Calculated properties

| Formula | Space group | Case | Theory | Result | measured |
|---|---|---|---|---|---|
| In1 Nb1 O6 Sr2 | Fm-3m, no. 225 | - | r²SCAN | softest optical mode frequency at q = 0 (negative if unstable) -168.8 cm⁻¹; ε$_∞$ (isotropic average) 4.242; polarization-averaged long-wavelength refractive index 2.060; optical anisotropy Δn (n$_e$ − n$_o$) 0.000 | - |
| K2NiF4-type Ca$_2$SiO$_4$ | I4/mmm, no. 139 | +2.4% strain applied along the [110] axis | B3PW91 | calculated E$_g$ 6.44 eV | - |
| Co5 Nb2 Ni1 | Cmmm, no. 65 | - | PBEsol | NbCo$_3$–NbNi$_3$ mixing energy (I4/mmm endmembers as reference) 16.19 meV per atom; isotropic Poisson ratio (VRH) 0.309; longitudinal sound speed in the polycrystalline material 6.236 km s⁻¹; transverse elastic wave velocity in the polycrystal 3.281 km s⁻¹; elastic-constant Debye temperature T$_D$ 480.0 K | - |
| ScZrRh2 | Fm-3m | - | SevenNet-l3i5 (machine-learned potential) | compression modulus 155 GPa | - |
| Cd2 Hg2 Se1 Te3 | Pmm2, no. 25 | - | r²SCAN | volume per atom 33.7 Å³ per atom | - |
| Sn | Cmcm, no. 63 | - | GFN1-xTB (tight binding) | volume per atom 37.2 Å³ per atom | Sn (I41/amd): volume 27.06 Å³/atom (298 K, diffraction) |
| Ca2 Mn1 O3 | P-3m1, no. 164 | - | PBEsol | elastic stiffness c44 55.00 GPa; highest spin moment of any atom 4.323 μB; isotropic Poisson ratio (VRH) 0.313; longitudinal sound speed in the polycrystalline material 7.079 km s⁻¹; transverse elastic wave velocity in the polycrystal 3.691 km s⁻¹; elastic-constant Debye temperature T$_D$ 530.2 K | - |
| Ba2 Rh2 Zn1 | R-3m, no. 166 | (0001) in-plane biaxial strain of -0.8% | PET-OMat-S (machine-learned potential) | softest optical mode frequency at q = 0 (negative if unstable) 25.88 cm⁻¹ | - |